{"formula": "LiLaAg2P2", "sg": "P-3m1", "xc": "DFT-PBEsol", "bulk modulus [GPa]": 88}
{"formula": "Ni₂CuSb", "sg": "Fm3̄m", "xc": "DFT-r2SCAN", "remark": "without LO-TO splitting", "highest zone-center phonon frequency [cm-1]": 214}
{"formula": "Ti6InGe", "sg": "P-6m2", "xc": "DFT-PBEsol", "remark": "without LO-TO splitting", "highest zone-center phonon frequency [cm-1]": 277}
{"formula": "Sr2MgZn", "sg": "P4mm", "xc": "PET-OMAD-S (machine-learned potential)", "volume [Å³/atom]": 32.2}
{"formula": "CdAl2SeTe3", "sg": "P1", "xc": "r2SCAN+D3(BJ)-ATM", "volume [Å³/atom]": 30.7}
{"formula": "AlB2-type TaB2", "sg": "P6/mmm", "xc": "DFT-PBEsol", "volume [Å³/atom]": 9.0, "lab value": "volume = 8.90 Å³/atom (diffraction)"}
{"formula": "TlSe-type InGaTe₂", "case": "1 GPa", "xc": "DFT-PBEsol", "remark": "without LO-TO splitting", "highest zone-center phonon frequency [cm-1]": 221}
{"formula": "PtZn2Al", "sg": "Pmmn", "xc": "DFT-PBEsol", "formation energy [eV/atom]": -0.48}
{"formula": "SrCaCdAsP", "sg": "Cmc2₁", "xc": "DFT-HSE06", "calculated band gap [eV]": 1.56}
{"formula": "MgRh2Si", "sg": "P4/mmm", "xc": "DFT-HSE06", "remark": "doubtful: it includes the strain energy of another functional's geometry", "formation energy [eV/atom]": -0.97}
{"formula": "HfAu5", "sg": "P-62m", "xc": "DFT-r2SCAN", "volume [Å³/atom]": 17.9}
{"formula": "Hf4TeSe3", "sg": "C2", "xc": "PET-OMat-S (machine-learned potential)", "transverse speed of sound in a polycrystal [km/s]": 2.516, "elastic Debye temperature [K]": 304.1}
{"formula": "Fe₆SnGe", "sg": "P4/mmm", "xc": "MACE-MPA-0 (machine-learned potential)", "remark": "without LO-TO splitting", "highest zone-center phonon frequency [cm-1]": 237}
{"formula": "GaAl₂N₃", "sg": "I4̄m2", "xc": "PBE0", "calculated smallest direct gap [eV]": 5.309, "lab value": "GaAl2N3 (alloy, P63mc): band gap = 4.87 eV (film, optical transmittance and reflectance)"}
{"formula": "KLi₂Bi", "sg": "Pmmn", "xc": "DFT-PBEsol", "bulk modulus [GPa]": 16}
{"formula": "LaPd₂Au₄", "sg": "I4/mmm", "case": "fixed SrPd₂Au₄ cell", "xc": "r2SCAN-L", "density of states within about 0.2 eV of the Fermi level [states/eV per atom]": 0.385}